Computed values

1. Ag3Au3Sb2S6 (P1): r2SCAN+rVV10 mean atomic volume 22.2 Å³/atom
2. TiVMo2C4 (P-3m1): DFT-r2SCAN mean atomic volume 9.8 Å³/atom
3. Ta2RuOsP2 (Pmc21): DFT-r2SCAN mean atomic volume 14.1 Å³/atom
4. BaMnS2 (Pnma): DFT-r2SCAN mean atomic volume 25.4 Å³/atom
5. LiMnF4 (P2/c): DFT-r2SCAN mean atomic volume 10.7 Å³/atom
6. Tl2MnO4 (Fd-3m): r2SCAN+U mean atomic volume 14.4 Å³/atom
7. AcGa4 (I4/mmm): DFT-r2SCAN mean atomic volume 21.5 Å³/atom
8. CsSiI3 (R3m): DFT-r2SCAN mean atomic volume 43.4 Å³/atom
9. Rb2Sr3O4 (P-3m1): r2SCAN+U mean atomic volume 21.9 Å³/atom
10. KAu (R-3m): rev-vdW-DF2 mean atomic volume 28.7 Å³/atom
11. antiperovskite Ni3ZnN: DFT-r2SCAN mean atomic volume 10.3 Å³/atom
12. Co2NCl (Pna21): r2SCAN+rVV10 mean atomic volume 14.1 Å³/atom
13. La2LuAlO6 (C2/m): DFT-r2SCAN mean atomic volume 12.7 Å³/atom
14. SiH2S (C2/m): r2SCAN+D4 mean atomic volume 15.3 Å³/atom
15. Pd2TiBO5 (P4/nmm), no spin: DFT-r2SCAN mean atomic volume 10.4 Å³/atom
16. BeZr2N3F (P21): DFT-r2SCAN mean atomic volume 11.4 Å³/atom
17. Ca2Ir3Be (R-3m): DFT-r2SCAN mean atomic volume 16.7 Å³/atom
18. Cs3BO3 (P63/mmc): DFT-PBE mean atomic volume 25.2 Å³/atom
19. K2MnO3 (Imma): r2SCAN+U mean atomic volume 15.8 Å³/atom
20. ordered Ba0.5Ca0.5CO3 (P-1): DFT-r2SCAN mean atomic volume 14.1 Å³/atom; vs measured: Ba0.5Ca0.5CO3 (P21): volume 13.45 Å³/atom (diffraction)
21. Li2Si (R-3m): DFT-r2SCAN mean atomic volume 16.8 Å³/atom
22. LaCoO3 (Cm): r2SCAN+U mean atomic volume 14.8 Å³/atom; vs measured: LaCoO3 (Pm-3m): volume 11.15 Å³/atom (diffraction)
23. KCoIO6 (P312): r2SCAN+U mean atomic volume 14.4 Å³/atom
24. Rb2Mn2(TeO3)3 (R3m): r2SCAN+U mean atomic volume 17.5 Å³/atom
25. RbZn4As3 (P63/mmc): r2SCAN+rVV10 mean atomic volume 22.4 Å³/atom; vs measured: RbZn4As3 (P4/mmm): volume 22.52 Å³/atom (200 K, diffraction)
26. SrNi4Si4 (I4/m): DFT-r2SCAN mean atomic volume 14.6 Å³/atom
27. LiYAl2 (Cmcm): DFT-PBE mean atomic volume 19.9 Å³/atom
28. CsNiWCl6 (P-6m2): r2SCAN+U+rVV10 mean atomic volume 29.6 Å³/atom
29. ScHf2Pt3Sn3 (I-4m2), spin polarisation off: DFT-PBE mean atomic volume 21.9 Å³/atom
30. MnFe5As3 (Amm2): DFT-PBE mean atomic volume 12.7 Å³/atom
31. Cs2FeF6 (I4/mmm): r2SCAN+U mean atomic volume 20.0 Å³/atom
32. LiBiCl4 (I41/a): DFT-r2SCAN mean atomic volume 23.8 Å³/atom